Simulation summary

Compound	Space group	System	Functional	Remark	Highest zone-center phonon frequency [cm⁻¹]	lab value
Sc3GaP4	Cm	-	PET-MAD-S 1.6 (machine-learned potential)	without LO-TO splitting	357	-
Al1 In1 O3	R-3c	lattice parameters set to YAlO<sub>3</sub> values	GGA-PBEsol	without LO-TO splitting	690	-
PbReO3	P63mc	-	MACE-MPA-0 (machine-learned potential)	doubtful: it relaxed to a cell whose proportions differ from the given one's by over 8%; without LO-TO splitting	609	-
Fe1 Ga1	Pm-3m	lattice parameters set to RuGa values	GGA-PBEsol	without LO-TO splitting	199	-
Cl1 P1 Rb4	P-6m2	-	GGA-PBE	without LO-TO splitting	152	-
ordered MgSe<sub>0.4</sub>Te<sub>0.6</sub>	R3m	-	PET-MAD-S 1.6 (machine-learned potential)	without LO-TO splitting	321	-
Al1 N1	Fm-3m	biaxially strained by -1% in the (001) plane	GGA-PBEsol	without LO-TO splitting	517	Al1 N1 (F-43m): highest zone-centre phonon 646 cm⁻¹ (film, infrared spectroscopic ellipsometry)
t-Te	-	biaxially strained by -2% in the (0001) plane	PBE+D3+SOC	without LO-TO splitting	114	unstrained Te (P3221): highest zone-centre phonon 141 cm⁻¹ (Raman at room temperature)
Ge1 Mg1 N2	P3m1	+3% equibiaxial strain in (0001), other strain components zero	RPBE	without LO-TO splitting	731	-
Ca3 Cd1 S3 Se3 Zn2	P31m	-	PET-OMAD-S (machine-learned potential)	without LO-TO splitting	313	-
Al1 Ga1 N1 P1	P3m1	-3% equibiaxial strain in (0001), other strain components zero	LDA	without LO-TO splitting	720	-
Al5 Co1 Ti1 W1	P4/mmm	-	LDA	without LO-TO splitting	398	-
NbMoN2	P-3m1	-	GGA-PBE	without LO-TO splitting	579	-
HgF2	Fm-3m	-	PBE+D3(BJ)	without LO-TO splitting	227	-
rock salt ZrN	-	-	PET-OMAD-S (machine-learned potential)	without LO-TO splitting	502	-
cassiterite (SnO<sub>2</sub>)	-	biaxially strained by -1.5% in the (001) plane	PET-OMat-S (machine-learned potential)	without LO-TO splitting	729	unstrained SnO2 (P42/mnm): highest zone-centre phonon 781 cm⁻¹ (Raman)
S2 W1	P6<sub>3</sub>/mmc	uniaxial strain ε = +4.5% along [1-100]	LDA+SOC	without LO-TO splitting	432	S2 W1 (P63/mmc): highest zone-centre phonon 438 cm⁻¹ (at 300 K, by infrared reflectance, on a pressed pellet)
CuPt-ordered GaP<sub>0.5</sub>As<sub>0.5</sub>	-	biaxially strained by -1.5% in the (11-20) plane	PET-OMat-S (machine-learned potential)	without LO-TO splitting	348	-
Mo1 S2	-	two-dimensional (2D) nanosheet, uniaxial strain ε<sub>xx</sub> = -0.5%, x ∥ shortest lattice vector	Stillinger-Weber (force field)	without LO-TO splitting	505	-
L10 CoPt	P4/mmm	-	SevenNet-l3i5 (machine-learned potential)	without LO-TO splitting	223	-
Au1 Cu3 In4	P3m1	-	MACE-MPA-0 (machine-learned potential)	without LO-TO splitting	192	-
ordered W<sub>0.5</sub>Mo<sub>0.5</sub>N	P6<sub>3</sub>/mmc	biaxially strained by -1.5% in the (0001) plane	GGA-PBE	without LO-TO splitting	571	-
Ge1 Hf1 Si3 Ti3	Pm	-	PET-OMAD-S (machine-learned potential)	without LO-TO splitting	439	-
Ge1 O6 Si2	C2	lattice parameters set to SnSi<sub>2</sub>O<sub>6</sub> values	GGA-PBE	without LO-TO splitting	1114	-